Calculated properties

When POFCl2 (space group P21/c, #14) (at 6 GPa) is calculated with vdW-DF2, the calculated band gap is 5.53 eV. We ran r2SCAN+SOC on CdHgSeTe (space group Pm) (-1.6% uniaxial strain along [001]) and found that its calculated band gap is 0.00 eV. When carbon subsulfide (space group Cmce, #64) is calculated with r2SCANh, the calculated band gap is 2.84 eV. We ran PBEsol+DMFT on Pd2Cu (space group I4/mmm, #139) and found that its calculated band gap is 0.00 eV. We ran DFT-r2SCAN on Ca2AgZn (space group P4/mmm, #123) and found that its calculated band gap is 0.00 eV. When Cd3ZnTe3S (space group Pmm2, #25) is calculated with rSCAN, the calculated band gap is 0.80 eV. When RuSi2Al6 (space group P-62m, #189) (on the lattice of RuGa2Al6) is calculated with HSEsol, the calculated band gap is 0.00 eV. When ordered In0.25Ga0.75As (space group P3m1, #156) is calculated with HSE12, the calculated band gap is 1.07 eV. Experiment gives In0.25Ga0.75As (alloy, F-43m) a band gap of 1.18 eV (film, strained on GaAs, optical measurement). When CuAu-I ordered InGaAs2 (space group P-4m2) (+3% uniaxial strain along [001]) is calculated with DFT-PBEsol, the calculated band gap is 0.00 eV. When Ga0.5In0.5As (alloy) is measured, the band gap is 0.8 eV (polycrystal, 100 K, direct, n = 5e16 to 2.5e18 cm-3, photoconductivity). When LuScS2F2 (space group Imma) is calculated with DFT-HSE06, the calculated band gap is 1.86 eV. When La2Cu2GeSn (space group P-6m2, #187) is calculated with HSEsol, the calculated band gap is 0.00 eV. We ran evGW0@r2SCAN on B4NP2As (space group Cm, #8) and found that its calculated band gap is 1.32 eV. We ran TM on InGa5Sb5As (space group P3m1, #156) and found that its calculated band gap is 0.00 eV. When NbSn2 (space group I4/mmm, #139) is calculated with DFT (LDA), the calculated band gap is 0.00 eV. As measured, NbSn2 (Fddd) has a band gap of 0 eV (a metal, no gap). We ran DFT-PBEsol on Pb3CdSe4 (space group C2/m, #12) and found that its calculated band gap is 0.58 eV. When MgCd4S2Se3 (space group Imm2) (-1.5% biaxial strain in the (001) plane) is calculated with r2SCAN0, the calculated band gap is 2.89 eV. When Hf2MnRh (space group P4/mmm) is calculated with r2SCAN+rVV10, the calculated band gap is 0.00 eV. When Pt2Ni3 (space group R-3m, #166) is calculated with PBEsol+DMFT, the calculated band gap is 0.00 eV. When cadmium diarsenide (space group I4122, #98) (+1.6% uniaxial strain along [001], other dimensions held) is calculated with DFT-r2SCAN, the calculated band gap is 0.46 eV. As measured, unstrained CdAs2 (I4122) has a band gap of 1.0 eV (298 K). We ran HSE12 on Sr2SbH (space group P4/nmm, #129) (on the lattice of Ca2SbH) and found that its calculated band gap is 1.44 eV. We ran HISS+SOC on TaNb2AlB8 (space group P6/mmm, #191) and found that its calculated band gap is 0.00 eV. When Heusler Co2FeSi is calculated with r2SCAN+SOC, the calculated band gap is 0.00 eV. We ran GLLB-SC on AlIn3P4 (space group P-43m) (-1% uniaxial strain along [111]) and found that its calculated band gap is 2.25 eV. In experiments on AlIn3P4 (alloy, P63mc), the band gap is 2.05 eV (nanostructure, 300 K, cathodoluminescence). When BaMgS2 (space group Cmcm) is calculated with HSE03, the calculated band gap is 3.04 eV.